First-principles data

| Compound | Symmetry | Case | Method | Remark | Result | experiment |
|---|---|---|---|---|---|---|
| RbAu | Pm-3m | on the lattice of CsAu | PBEsol+SOC | - | calculated minimum direct band gap 1.430 eV | - |
| Pt2PdNiSi4 | Pm | - | PET-OMat-S (machine-learned potential) | - | E_form -0.58 eV per atom | - |
| MnGaAlO4 | Imma | - | PBE+U | - | largest on-site spin moment 4.590 Bohr magnetons | - |
| NbBi | I41md | (001)-plane biaxial strain: +1.6% | PET-MAD-S 1.6 (machine-learned potential) | without LO-TO splitting | highest optical phonon frequency at Γ 214 1/cm | - |
| Sr2ZrRuO6 | P4/mmm | started as P4/mmm | r2SCAN | - | density of states at the Fermi energy 0.243 states/eV per atom; degree of spin polarisation around E_F -90.03 %; largest on-site spin moment 1.194 Bohr magnetons | - |
| 2H-LiNbS2 | - | -2.4% uniaxial deformation along [11-20] | PBEsol | - | cell parameter a 3.323 Å; c lattice constant 12.93 Å; volumetric mass density 4.472 g/cm3; mean nearest-neighbor separation 2.478 Å; distance from sulfur to the closest atom in its first coordination shell 2.464 Å; longest S bond length in the first coordination shell 2.538 Å | unstrained LiNbS2 (P63/mmc): a = 3.331, c = 12.9 Å |
| hcp Ru | P63/mmc | (10-10) in-plane biaxial strain of +2.25%, no out-of-plane cell relaxation | PBE | - | electronic density of states near the Fermi level (within about 0.2 eV) 0.908 states/eV per atom; ⟨v_F⟩ 5.923 10⁵ m/s; strain energy E_s 30.84 meV/atom; mean in-plane stress (negative in compression) 15.31 GPa | - |
| alpha-LiGaO2 | - | +2.4% uniaxial deformation along [11-20] | PBE0@PBE | - | calculated electronic band gap 6.26 eV | unstrained LiGaO2 (orthorhombic, Pna21): band gap 5.6 eV |
| cubic perovskite PbTiO3 | - | - | r2SCAN | - | volume per atom 12.2 A^3/atom | PbTiO3 (P4mm): volume 12.66 Å³/atom (90 K, diffraction) |
| BC8 Si | - | - | PBE | - | B_0 84 GPa | bulk modulus 117 GPa (Si-III (bc8), pressure derivative fixed at 5, compression) |
| half-Heusler HfPtGe | F-43m | - | PW91 | - | volume per atom 19.7 A^3/atom | - |
| Sc5Al3N8 | Pm | (001) in-plane biaxial strain of -2.4%, no out-of-plane cell relaxation | PBE | doubtful | strain energy E_s 21.87 meV/atom | - |